## InVP2Br2 (P-6m2, No. 187), +0.5% biaxial strain parallel to (0001)
LDA results
atomic volume: 22.0 A^3/atom

## La2Zr2O7 (Fd-3m), -0.5% uniaxial strain along [111]
PET-OMat-S (machine-learned potential) results
atomic volume: 14.5 A^3/atom
experiment: unstrained La2Zr2O7 (Fd-3m): volume 14.35 Å³/atom (diffraction)

## PtCu2 (Fm-3m)
MACE-MPA-0 (machine-learned potential) results
atomic volume: 16.6 A^3/atom

## ordered Al0.5Ga1.5O3 (Cm, No. 8)
PBE results
atomic volume: 10.7 A^3/atom

## ordered ZnSn0.5Ge0.5O3 (R3, No. 146), under uniaxial strain of +1.5% in the [0001] direction
PBEsol results
atomic volume: 10.5 A^3/atom

## WZ indium monophosphide
Vashishta (force field) results
atomic volume: 25.8 A^3/atom
experiment: InP (F-43m): volume 25.27 Å³/atom (diffraction)

## ordered MgS0.5Te0.5 (P3m1, No. 156), -2.4% biaxial strain parallel to (11-20)
PBE results
atomic volume: 27.7 A^3/atom

## CrO2 (Pnma), spins ferromagnetic
PBE results
atomic volume: 10.5 A^3/atom
experiment: CrO2 (P42/mnm): volume 9.50 Å³/atom (diffraction)